DFT results

α-AlF3 in R-3c ((0001) biaxial strain, ε = +3%) was studied in DFT-PBEsol, where its strain normal to the (0001) plane equals -0.867 %.
cubic Laves phase Ru2La was studied in DFT-PBEsol, where its volume equals 18.3 Å³/atom. As measured, Ru2La (Fd-3m) has a volume of 19.49 Å³/atom (diffraction).
Within DFT-PBE, hexagonal WC in P-6m2 ((0001) biaxial strain, ε = +3%) (remark: without LO-TO splitting) is found to have a highest zone-center phonon of 565 cm-1.
Within AM05, SnCaN2 in R-3m (remark: doubtful: the gap is so narrow that the bands may be inverted) is found to have an electron effective mass of 0.22 m_e.
Föppl-structure LiO (at 1.5 GPa) was studied in BLYP+D3(BJ), where its volume equals 7.7 Å³/atom. Experimentally, LiO (P63/mmc) at ambient pressure has a volume of 8.47 Å³/atom (diffraction).
Within DFT-PBEsol, CuAlIrRu in P3m1 is found to have an elastic constant C13 of 139.8 GPa, an elastic constant C33 of 392.2 GPa, an elastic constant C44 of 89.31 GPa, a Drude plasma energy (mean over directions) of 4.822 eV, a Drude plasma energy (in the basal plane) of 4.818 eV and a Drude plasma energy (along c) of 4.829 eV.
Within PET-OMAD-S (machine-learned potential), ordered Hf0.75Ti0.25B2 in P6/mmm is found to have a formation energy of -1.05 eV/atom.
Within DFT (LDA), GaPt5P in P4/mmm is found to have a calculated band gap of 0.00 eV.
Within DFT-PBEsol, BiInAu in P4/nmm (remark: without LO-TO splitting) is found to have a highest zone-center phonon of 130 cm-1.
half-Heusler BiNiY was studied in DFT-PBEsol, where its calculated band gap equals 0.20 eV.
Within PBE+D3(BJ), beta-Sn in I4_1/amd ((001) biaxial strain, ε = +1.6%) is found to have a resistivity times mean free path, ρλ (in the basal plane) of 7.876 10⁻¹⁶ Ω m², a resistivity times mean free path, ρλ (along c) of 9.230 10⁻¹⁶ Ω m² and a mean in-plane stress, positive in tension of 1.186 GPa.
Within PET-OMat-S (machine-learned potential), NiHfGe in F-43m (remark: doubtful) is found to have a mean lattice thermal conductivity at 300 K of 16.73 W/(m K) and a mean lattice thermal conductivity at 300 K with a single isotope of each element of 17.47 W/(m K).
B2PSb in P-4m2 (at 6 GPa) was studied in rSCAN, where its volume equals 14.0 Å³/atom.
ZnBa2N2 in I4/mmm was studied in PBE+D4, where its electron effective mass equals 0.85 m_e.
SnGe in F-43m (+1.5% biaxial strain in the (001) plane) was studied in DFT (LDA), where its density of states within about 0.2 eV of the Fermi level equals 0.071 states/eV per atom.
MgGeN2 in P3m1 ((0001) biaxial strain, ε = +0.75%) was studied in HSE06@PBE, where its calculated band gap equals 1.36 eV. Experimentally, MgGeN2 (Pna21) has a band gap of 4.28 eV (film, optical transmittance).